Simulation summary

Within rigid-ion Morse (force field), GeSiO4 (space group P-421m) (+1.6% biaxial strain in the (001) plane) is found to have an atomic volume of 9.1 Å^3/atom.

Within r2SCAN+rVV10, Y2Ag2Cd3 (space group C2/m) is found to have a DOS within ~0.2 eV of E_F of 0.585 states/eV per atom.

tetragonal CuMgRbTe2 (space group I-4m2) (+3% uniaxial strain parallel to [110]) was studied in DD-RSH-CAM, where its calculated minimum direct band gap equals 3.076 eV.

Within PBEsol, Ta4MgC2As (space group P-6m2) is found to have a min. optical phonon freq. at Γ (imag. as negative) of 67.46 cm⁻¹.

tetragonal Cu4Pd5 (space group I4/mmm) was studied in HSE12s, where its calculated electronic band gap equals 0.00 eV.

lithium niobate-type TiMgO3 (+0.75% uniaxial strain parallel to [1-100]) was studied in MGGAC, where its calculated minimum direct band gap equals 4.361 eV. As measured, unstrained TiMgO3 (geikielite, R-3) has a band gap of 3.7 eV.

Within PET-OMAD-S (machine-learned potential), monoclinic In4Al2La3 (space group C2/m) (remark: without LO-TO splitting) is found to have a highest phonon wavenumber at q = 0 (without LO–TO splitting) of 257 cm⁻¹.

Within r²SCAN, FeCo2Ga (space group Fm-3m) (-1.6% biaxial strain in the (001) plane) is found to have an atomic volume of 11.2 Å^3/atom. Experiment gives unstrained FeCo2Ga (Fm-3m) a volume of 11.80 Å³/atom (diffraction).

Within SCAN, orthorhombic GaInPAs (space group Pmn2_1) is found to have an E_form of -0.36 eV atom⁻¹.

rhombohedral GaCuSi2O6 (space group R3) (under 5 GPa pressure) was studied in B3PW91, where its calculated minimum direct band gap equals 3.119 eV.

orthorhombic InNi2 (space group Cmcm) (+3% uniaxial strain parallel to [100]) was studied in r²SCAN, where its maximum first-shell bond length around nickel equals 2.836 Å and its average transverse strain equals -1.241 %.

Within r²SCAN, In5BAs6 (space group Pm) is found to have a d_min(In–first shell) of 2.570 Å and a maximum first-shell bond length around indium of 2.755 Å.

Ce2GeBr2 (space group P-3m1) was studied in rev-vdW-DF2+SOC, where its net magnetic moment μ equals 0.34 μB per atom.

monoclinic Pt3Se4Te2 (space group Cm) (under 4.5 GPa pressure) was studied in rev-vdW-DF2, where its lattice parameter a equals 11.72 Å, its lattice constant b equals 3.859 Å, its c-axis length equals 8.218 Å, its mass density equals 10.34 g/cc and its mean nearest-neighbor separation equals 2.567 Å.

Within HISS, TaCoIr (space group P63/mmc) is found to have a min. optical phonon freq. at Γ (imag. as negative) of 120.7 cm⁻¹.

monoclinic NbLaSrBaO6 (space group Cm) was studied in PBEsol (remark: doubtful), where its reciprocal of the direction-averaged inverse hole effective mass equals 3.169 mₑ.

Within r2SCAN+D3(BJ), trigonal ZrSe2O6 (space group P-3m1) (-1.5% biaxial strain parallel to (0001)) is found to have an atomic volume of 15.6 Å^3/atom.

Within EAM (force field), WNi3 (space group P21/m) (remark: doubtful: it relaxed to a cell whose proportions differ from the given one's by over 8%) is found to have an atomic volume of 12.0 Å^3/atom.

NaCl-type BiU was studied in PBEsol+SOC, where its DOS within ~0.2 eV of E_F equals 3.178 states/eV per atom, its largest on-site spin moment equals 2.088 μB and its highest atom-resolved orbital moment m_L in absolute value equals 3.455 μB. When BiU (Fm-3m) is measured, the ordered moment is 3 μB (for U, neutron diffraction).

tetragonal Cr4W4Ta (space group I4/mmm) (+1% biaxial strain parallel to (001)) was studied in PBEsol, where its atomic volume equals 14.2 Å^3/atom.

Within PBEsol, tetragonal AlFe4 (space group I4/m) is found to have an atomic volume of 11.5 Å^3/atom.

orthorhombic MnCa3N3 (space group Cmcm) was studied in PBEsol (remark: not the ground state), where its E_form equals -0.99 eV atom⁻¹.

Within LAK, In6AsN5 (space group P31m) (remark: doubtful: so small a gap may close between the k-points) is found to have a calculated electronic band gap of 0.05 eV.

fcc Co was studied in PBEsol, where its net magnetic moment μ equals 1.62 μB per atom. Experiment gives Co (Fm-3m) a saturation moment per atom of 1.7 μB (fcc, bulk phase value).